Q: What does r2SCAN meta-GGA give for the (100) surface of Fe-Pt compound FePt [C2/m, monoclinic] (13.0 Å film)?
A: The theoretical band gap is 0.0 eV.
In the lab, bulk FePt (P4/mmm) shows a band gap of 0 eV (metallic, no gap).

Q: What does optB86b-vdW give for the (001) surface of zinc zirconium fluoride (Zn2ZrF8) [C2/m, monoclinic] (12.8 Å film) (remark: doubtful: it includes the strain energy of another functional's geometry)?
A: The surface energy is 0.3 J/m².

Q: What does HISS give for NbAuAl [I4mm]?
A: The density of states within about 0.4 eV of the Fermi level is 0.378 states/eV per atom.

Task: estimate the DFT (PBEsol) result for the Co-In-Al compound Co5InAl4 [P4/mmm, tetragonal].
Answer: lowest optical phonon at the zone centre (negative if imaginary) 88.14 cm⁻¹

Q: What does HSE06 hybrid DFT give for the Ti-Pt-Cu-Al compound TiPtCuAl [F-43m, cubic] (remark: doubtful: it includes the strain energy of another functional's geometry)?
A: The formation energy is -0.8 eV per atom.

Task: estimate the MACE-MPA-0 (machine-learned potential) result for Tl2PtCl5Br [I4mm, tetragonal].
Answer: lowest optical phonon at the zone centre (negative if imaginary) 20.71 cm⁻¹

Q: What does DFT-LDA give for a neutral vacancy on the Ga sublattice (site 3 of 4) in InGa4NAs4 [Cm, monoclinic] (30-atom cell, from the pure elements) (remark: doubtful: it includes the strain energy of another functional's geometry)?
A: The formation energy is 3.2 eV.

Q: What does SevenNet-l3i5 (machine-learned potential) give for the (010) surface of rubidium gallium phosphide (RbGaP) [C2/m, monoclinic] (7.9 Å film)?
A: The surface energy is 0.2 J/m².

Task: estimate the DFT-LDA result for the (101) surface of Sc5ZrIn4 [P4/mmm] (9.7 Å film) (remark: doubtful: it includes the strain energy of another functional's geometry).
Answer: surface energy 1.5 J/m²

Task: estimate the r2SCAN+rVV10 result for MgSc2Pd3 [P4/mmm].
Answer: formation energy -0.9 eV per atom

Task: estimate the DFT (PBEsol) result for the (100) surface of zirconium palladium arsenide (ZrPd7As2) [I4/mmm, tetragonal] (4.0 Å film).
Answer: work function 4.7 eV

Task: estimate the r2SCAN meta-GGA result for Cr replacing vanadium in MAX-phase V2GaC (1 in 16).
Answer: density of states within about 0.4 eV of the Fermi level 0.576 states/eV per atom

Task: estimate the r2SCAN+D4 result for the (10-10) surface of Mg-La-Al compound MgLa3Al2 [P-3m1, trigonal] (9.3 Å film).
Answer: density of states within about 0.2 eV of the Fermi level 0.785 states/eV per atom

Q: What does HSE06 hybrid DFT give for silver cadmium aluminum telluride (AgCdAlTe3) [Cm, monoclinic]?
A: The theoretical widest gap near the Fermi level is 1.284 eV and the theoretical gap between filled and empty levels is 1.284 eV.

Q: What does HSE12s give for scheelite HoVO4?
A: The theoretical band gap is 4.6 eV.
Experiment gives HoVO4 (I41/amd) a band gap of 3.79 eV (optical absorption).

Q: What does r2SCAN meta-GGA give for HfRuCoAl [Imm2]?
A: The lattice constant a is 4.322 Å, the lattice constant b is 4.323 Å, the lattice constant c is 6.112 Å, the density is 10.63 g/cm³, the mean distance to the nearest neighbour is 2.646 Å and the mean distance from Hf to its 8 nearest neighbours is 2.647 Å.

Task: estimate the r2SCAN meta-GGA result for the Ti-Ta-Sn compound TiTaSn4 [I4/mcm, tetragonal].
Answer: density of states within about 0.4 eV of the Fermi level 0.572 states/eV per atom

Task: estimate the PET-MAD-S 1.6 (machine-learned potential) result for lanthanum silver fluoride (LaAgF4) [P4/mmm, tetragonal].
Answer: shear modulus (Hill average) 24.15 GPa, Young's modulus (Hill average) 65.15 GPa, elastic constant C11 137.3 GPa, elastic constant C12 57.38 GPa, elastic constant C13 45.71 GPa and elastic constant C33 90.92 GPa

Task: estimate the HSE06 hybrid DFT result for PdNb2Te4Se2 [Cm, monoclinic] (remark: doubtful: it includes the strain energy of another functional's geometry).
Answer: energy of mixing from PdNb2Se6 and PdNb2Te6 in the C2/m structure 2.396 meV/atom

Q: What does r2SCAN meta-GGA give for Mg2La2BiSbO [Cmcm, orthorhombic]?
A: The theoretical band gap is 0.0 eV.

Task: estimate the r2SCAN+D3(BJ) result for a neutral Al antisite on the Pt site in Pt-Cu-Al compound Pt2CuAl6 [Immm, orthorhombic] (36-atom cell, from the pure elements) (remark: doubtful).
Answer: formation energy 2.9 eV

Task: estimate the vdW-DF2 result for Y3Cu2Au [P4/mmm].
Answer: theoretical band gap 0.0 eV

Q: What does DFT (PBEsol) give for the (110) surface of iron silicide (Fe2Si) [P4/mmm, tetragonal] (7.8 Å film)?
A: The surface energy is 2.3 J/m².

Task: estimate the SevenNet-0 (machine-learned potential) result for the (110) surface of vanadium nitride (VN) [I41md, tetragonal] (6.6 Å film).
Answer: surface energy 2.2 J/m²